Within PBE, In2 N5 Sc3 (I4/mmm, No. 139) is found to have a volume per atom of 12 Å3/atom.
Ge1 Si5 (C2/m, No. 12) was studied in GFN1-xTB (tight binding), where its volume per atom equals 22 Å3/atom.
Within PBE, Ge3 N8 Si2 Sn1 (Pm, No. 6) (+0.5% biaxial strain in the (001) plane) is found to have a volume per atom of 13 Å3/atom.
Si4 Ta3 Zr1 (Pmm2, No. 25) was studied in MACE-MPA-0 (machine-learned potential), where its volume per atom equals 16 Å3/atom.
Al1 B1 P2 (P-3m1, No. 164) (at 8 GPa) was studied in PBE+D3(BJ), where its volume per atom equals 13 Å3/atom.
Ge2Si (Imm2) was studied in GFN1-xTB (tight binding), where its volume per atom equals 24 Å3/atom.
Within PBE, C1 Ge1 Si1 Sn1 (Cm, No. 8) (+0.75% biaxial strain in the (100) plane) is found to have a volume per atom of 20 Å3/atom.
Within LDA, tetragonal perovskite lead titanate is found to have a volume per atom of 12 Å3/atom. Experiment gives it a volume of 12.67 Å³/atom (158 K, diffraction).